{"formula": "Ni6In2N (nickel indium nitride)", "sg": "Fm-3m, no. 225", "case": "Sn-on-In substitution, sublattice concentration 1/8", "xc": "HSE06", "electronic DOS in a window of about ±0.4 eV centered on the Fermi energy [states/eV per atom]": 0.318}
{"formula": "Sn3Ge11Si2", "sg": "P3m1, no. 156", "case": "neutral Sn-site vacancy (site 2 of 3), 48-atom cell, μi = μi(pure element)", "xc": "r²SCAN", "remark": "doubtful", "formation energy [eV]": 2.07}
{"formula": "CuCo2As2O8", "sg": "P-1", "xc": "r2SCAN+rVV10", "theoretical VBM–CBM gap [eV]": 0.37}
{"formula": "YBiV2O8", "sg": "I-4m2", "case": "(100) surface, 10.8 Å film", "xc": "LDA", "theoretical direct band gap [eV]": 2.868, "lab value": "bulk Bi0.5Y0.5VO4 (alloy, I41/amd): band gap 2.7 eV (diffuse reflectance onset)"}
{"formula": "Sr2Cd11C13N26", "sg": "P-1, no. 2", "case": "dopants on mutually distant sites", "xc": "r²SCAN", "pair interaction energy E_int (negative values indicate attraction) [eV]": -0.049}
{"formula": "Sc4In3N7 (scandium indium nitride)", "sg": "Imm2, no. 44", "case": "C-on-N substitution (site 3 of 7), sublattice concentration 1/14", "xc": "MS-PBEl", "remark": "doubtful: it includes the strain energy of another functional's geometry", "substitution energy E_sub [eV]": 3.36}
{"formula": "Ca6HfSe5S3", "sg": "Fmm2, no. 42", "xc": "r²SCAN", "ρ [g/cm^3]": 3.852, "mean nearest-neighbour distance [Å]": 2.768, "unit cell dimension a [Å]": 11.54, "b-axis lattice constant [Å]": 11.70, "c [Å]": 11.63, "average bond length from S to its 5 closest atoms [Å]": 2.839}
{"formula": "Mg2HgZn2Se5 (magnesium mercury zinc selenide)", "sg": "Cm, no. 8", "case": "neutral O interstitial, 30-atom cell, μi = μi(pure element)", "xc": "r²SCAN", "formation energy [eV]": -0.49}
{"formula": "Ca5AuZn4", "sg": "P4/mmm", "xc": "LDA", "electronic DOS in a window of about ±0.4 eV centered on the Fermi energy [states/eV per atom]": 0.677}
{"formula": "Hf5Zr3N2 (hafnium zirconium nitride)", "sg": "C2/c, no. 15", "case": "neutral Hf-site vacancy (12-fold site), 40-atom cell, μi = μi(pure element)", "xc": "mBEEF", "remark": "doubtful: it includes the strain energy of another functional's geometry", "formation energy [eV]": 2.51}
{"formula": "(100)-oriented NaO2Cl surface", "sg": "C2/c, no. 15", "case": "film thickness 5.8 Å", "xc": "r²SCAN", "electron affinity [eV]": 1.96}
{"formula": "VGa2 intermetallic", "sg": "Fddd, no. 70", "xc": "r²SCAN", "formation energy [eV/atom]": -0.09}